Computed values

formula; space group; system; method; remark; highest phonon wavenumber at q = 0 (without LO–TO splitting) [cm-1]; experiment
Cd2Cu4S3Se3; P3m1; -; PBEsol; without LO-TO splitting; 307; -
In4Co; Pm-3m; -; PET-OMat-S (machine-learned potential); without LO-TO splitting; 270; -
Ga2ZnTe4; P-42m; -; r2SCAN; without LO-TO splitting; 228; -
ZnSnBaSb2; Cmc21; -; PBEsol; without LO-TO splitting; 153; -
ZnCd2BeS4; R3m; -; PET-OMAD-S+D3(BJ) (machine-learned potential); without LO-TO splitting; 617; -
HgAg2SiSe3Te; Cm; under biaxial strain of -0.75% in the (001) plane; r2SCAN; without LO-TO splitting; 404; -
TaNO; C2/m; -1.6% biaxial strain in the (001) plane; r2SCAN; without LO-TO splitting; 1002; unstrained TaNO (P21/c): highest zone-centre phonon = 835 cm⁻¹ (powder, Raman at ambient conditions)
Cu4Zn5; I4/mmm; -; r2SCAN; without LO-TO splitting; 203; -
AlAgPdHf; F-43m; at 20 gigapascals; SevenNet-0 (machine-learned potential); without LO-TO splitting; 287; -
Rh2Nb; P63/mmc; -; HSE06; without LO-TO splitting; 226; -
Hg2Cd2S3Se; Amm2; -; PET-MAD-S 1.6 (machine-learned potential); without LO-TO splitting; 281; -
MgHgZn2Te4; P-4m2; -; r2SCAN; without LO-TO splitting; 283; -
WMoSc2Mg2O8; C2/m; uniaxial [010] strain of -0.75%; HSE06; "not the ground state; without LO-TO splitting"; 660; -
PbK2Se2O8; R-3m; -2.4% equibiaxial strain in (11-20), other strain components zero; r2SCAN; without LO-TO splitting; 906; -
Al2Mn2Ge; P-3m1; -; MACE-MPA-0 (machine-learned potential); without LO-TO splitting; 317; -
NaK3Se4O10; Pm; keeping the K3NaS4O10 lattice; r2SCAN; without LO-TO splitting; 903; -